Computed values

rSCAN predicts that GaIn2P3 (Cm) has a calculated E_gap of 1.3 eV.

AM05 gives SnCs2I6 double perovskite a calculated E_gap of 0.0 eV.

r2SCAN gives Sc2MgS4 (Fd-3m) a calculated E_gap of 2.0 eV. Experimentally, it has a band gap of 3.0 eV (powder, 300 K, optical).

PBE gives a (10-10)-cut slab of CdTe (approximately 12 Å thick, with Se on the outermost Te sites) a calculated E_gap of 1.3 eV.